| Compound | Symmetry | Case | Functional | Remark | Highest Γ-point phonon frequency [cm-1] | observed |
|---|---|---|---|---|---|---|
| rocksalt SrO | Fm-3m, No. 225 | pressure: 3 GPa | GGA-PBEsol | without LO-TO splitting | 224 | SrO (Fm-3m) at ambient pressure: highest zone-centre phonon 224.2 cm⁻¹ (TO mode) |
| orthorhombic PtAl | Pnma, No. 62 | - | GGA-PBEsol | without LO-TO splitting | 330 | - |
| CsCl-type ScRu | - | - | GGA-PBEsol | without LO-TO splitting | 218 | - |
| tetragonal ordered In₀.₂₅Ga₀.₇₅P | P-4m2, No. 115 | - | GGA-PBEsol | without LO-TO splitting | 368 | - |
| antifluorite Rb₂O | - | - | GGA-PBEsol | without LO-TO splitting | 174 | - |
| gamma-TiAl | - | pressure: 5 GPa | LDA | without LO-TO splitting | 342 | - |
| NbTi3N4 | P4/mmm | - | GGA-PBEsol | without LO-TO splitting | 605 | - |
| TiRh3 | Pm-3m | - | GGA-PBEsol | without LO-TO splitting | 224 | - |
| GaSb | - | - | GGA-PBEsol | without LO-TO splitting | 220 | highest zone-centre phonon 226 cm⁻¹ (by Raman scattering, on a bulk sample) |
| rhombohedral ordered Hf₀.₅Zr₀.₅C | R-3m, No. 166 | - | GGA-PBEsol | without LO-TO splitting | 680 | - |
| VNbC | P3m1 | - | PET-OMAD-S (machine-learned potential) | without LO-TO splitting | 645 | - |
| Ti3CdC | Pm-3m | - | GGA-PBE | without LO-TO splitting | 640 | - |
| rock-salt LaP | Fm-3m | at 2 GPa | GGA-PBEsol | without LO-TO splitting | 179 | - |
| MgZnSe2 | P3m1 | - | GGA-PBEsol | without LO-TO splitting | 292 | - |
| tetragonal In₂NP | P-4m2, No. 115 | - | GGA-PBEsol | without LO-TO splitting | 431 | - |
| NaNCO | R3m | -1.5% biaxial strain in the (0001) plane | GGA-PBEsol | without LO-TO splitting | 2276 | - |
| antifluorite Mg₂Pb | - | - | GGA-PBEsol | without LO-TO splitting | 204 | - |
| beta-Sn | I4₁/amd, No. 141 | pressure: 1.5 GPa | PBE+D3(BJ) | without LO-TO splitting | 137 | Sn (β-Sn, I41/amd) at ambient pressure: highest zone-centre phonon 132.5 cm⁻¹ (Γ5 mode, neutron scattering) |
| BaHI | P4/nmm | - | GGA-PBEsol | without LO-TO splitting | 800 | - |
| CsCl-type AuY | - | - | GGA-PBE | without LO-TO splitting | 97 | - |
| zinc-blende SiGe | F-43m | -0.8% biaxial strain in the (001) plane | GFN1-xTB (tight binding) | without LO-TO splitting | 338 | Si0.5Ge0.5 (diamond-type random alloy, Fd-3m): highest zone-centre phonon 490 cm⁻¹ (film, 300 K, Raman scattering) |
| chalcopyrite CuInSe₂ | I-42d, No. 122 | - | GGA-PBEsol | without LO-TO splitting | 210 | highest zone-centre phonon 212 cm⁻¹ (unpolarised far-infrared reflectivity) |
| hexagonal SiC | P-6m2, No. 187 | (0001) plane strained biaxially by -1.5% | LDA | without LO-TO splitting | 1080 | unstrained SiC (3-layer polytype, F-43m): highest zone-centre phonon 795 cm⁻¹ (Raman) |
| tetragonal Na₂HgO₂ | I4/mmm, No. 139 | - | PET-OMAD-S (machine-learned potential) | without LO-TO splitting | 625 | - |
| ZnSe | - | (111) plane strained biaxially by -1% | PET-OMat-S+D3(BJ) (machine-learned potential) | without LO-TO splitting | 214 | unstrained ZnSe (zinc blende, F-43m): highest zone-centre phonon 205 cm⁻¹ (powder, 300 K, Raman scattering) |
| rhombohedral Al₂NP | R-3m, No. 166 | - | GGA-PBE | without LO-TO splitting | 484 | - |
| rhombohedral ordered Cd₀.₅Mg₀.₅Te | R3m, No. 160 | - | PET-OMAD-S (machine-learned potential) | without LO-TO splitting | 245 | - |
| InAs | - | pressure: 1.5 GPa | GGA-PBEsol | without LO-TO splitting | 217 | InAs (F-43m) at ambient pressure: highest zone-centre phonon 217 cm⁻¹ (at room temperature, by Raman scattering) |
| tetragonal HfNbC₂ | P4/mmm, No. 123 | - | r²SCAN | without LO-TO splitting | 624 | - |
| rhombohedral HgZnSTe | R3m, No. 160 | - | PET-OMat-S (machine-learned potential) | without LO-TO splitting | 275 | - |
| cubic BSb | - | - | GGA-PBEsol | without LO-TO splitting | 599 | - |
| rhombohedral LaAlO3 | R-3c | at 9 GPa | GGA-PBEsol | without LO-TO splitting | 807 | - |